HSE12s predicts that the Zn_Al defect in TiMo5Al2 in P-4m2, no. 115 (doped with 25% zinc) has a density of states within about 0.4 eV of the Fermi energy of 0.543 states/eV per atom.
HLE16 gives CoOsF6 in R-3 a theoretical widest gap in the density of states around E_F of 0.268 eV and a theoretical energy gap between occupied and unoccupied states of 0.000 eV.
HISS predicts that Cu substituting for Ru in RuO2 in Pa-3 (1 in 8) has a density of states within about 0.4 eV of the Fermi energy of 0.275 states/eV per atom.
HSE06+SOC predicts that the Pb_Y defect in CaY2O4 in Fd-3m, no. 227 (substituted fraction x = 1/16) has a theoretical widest gap in the density of states around E_F of 2.838 eV, a theoretical energy gap between occupied and unoccupied states of 1.123 eV, a total spin moment per cell of 1.002 μB, a maximum local spin moment of 0.264 μB and a magnitude of the largest atomic orbital magnetic moment of 0.002 μB.
TM gives the O_i⁰ defect in Ag2IrF6 in P-31m, no. 162 (supercell size: 27 atoms, reference: pure elements) (remark: doubtful: it includes the strain energy of another functional's geometry) an E_form of -0.3 eV.
MS-B86bl predicts that As substituting for Al in Fe2Al3Si in Fd-3m (1 in 12) has a density of states within about 0.4 eV of the Fermi energy of 0.509 states/eV per atom.
PBEsol gives the Zn_Al defect in LaRhAl4Si2 in P4/mmm, no. 123 (substituted fraction x = 1/16) a density of states within about 0.4 eV of the Fermi energy of 0.322 states/eV per atom.
r2SCAN gives MgBi2O6 in P42/mnm, no. 136 a theoretical widest gap in the density of states around E_F of 2.131 eV and a theoretical energy gap between occupied and unoccupied states of 0.102 eV. When it is measured, the band gap is 1.66 eV (trirutile, powder, UV-Vis diffuse reflectance).
HSE06 gives Ti9In3O2 in P-3m1, no. 164 a density of states within about 0.4 eV of the Fermi energy of 0.610 states/eV per atom.
TM gives Hf5In3 in P63/mcm, no. 193 a density of states within about 0.4 eV of the Fermi energy of 0.831 states/eV per atom.
PBEsol predicts that the V_Sc⁰ defect in LaSc2NO2 in P-3m1, no. 164 (supercell size: 24 atoms, reference: pure elements) has an E_form of 4.6 eV.
PBEsol predicts that CaCu2In(001) surface in Pmma, no. 51 (slab thickness = 14.3 Å) has a surface formation energy of 0.7 J/m^2.
r2SCAN predicts that ZrTi3Nb3(100) surface in P21/m, no. 11 (slab thickness = 13.3 Å) has a work function of 3.5 eV.
HSE06 gives IrNi5Zn6(010) surface in Cmmm, no. 65 (slab thickness = 18.3 Å) (remark: doubtful: it includes the strain energy of another functional's geometry) a surface formation energy of 1.6 J/m^2.
HSE06 gives a (100) film of Au2Ag12In5 (about 13 Å thick (on the ordered crystal's own axes), with Pd for the outermost In) a density of states within about 0.2 eV of the Fermi energy of 0.232 states/eV per atom.
AM05 gives the V_In⁰ defect in PdCu2In in P4/mmm, no. 123 (supercell size: 32 atoms, reference: pure elements) (remark: doubtful: it includes the strain energy of another functional's geometry) an E_form of 2.1 eV.